{"compound": "Ag-Rh-Cu compound Ag2RhCu", "space_group": "P4mm, No. 99", "method": "TPSS", "density of states within about 0.2 eV of the Fermi level [states/eV per atom]": 0.867, "mean Fermi velocity [10⁵ m/s]": 3.560, "spin polarisation near the Fermi level [%]": -34.47, "largest spin moment on one atom [μB]": 0.512}
{"compound": "Al5C3N", "space_group": "P63mc", "system": "+3% biaxial strain in the (10-10) plane, other dimensions held", "measured": "unstrained Al5C3N (alloy, P63/mmc): band gap = 2.2 eV", "method": "evGW0@r²SCAN", "computed band gap [eV]": 1.5}
{"compound": "KRbCdFCl3", "space_group": "Imm2", "method": "DFT-PBEsol", "hole mass (harmonic mean over directions) [m_e]": 1.062, "highest zone-centre vibration of the computed cell [cm⁻¹]": 378.1}
{"compound": "Ta2V4CN2", "space_group": "C2", "method": "BEEF-vdW", "remark": "doubtful: it includes the strain energy of another functional's geometry", "formation energy [eV/atom]": -0.7}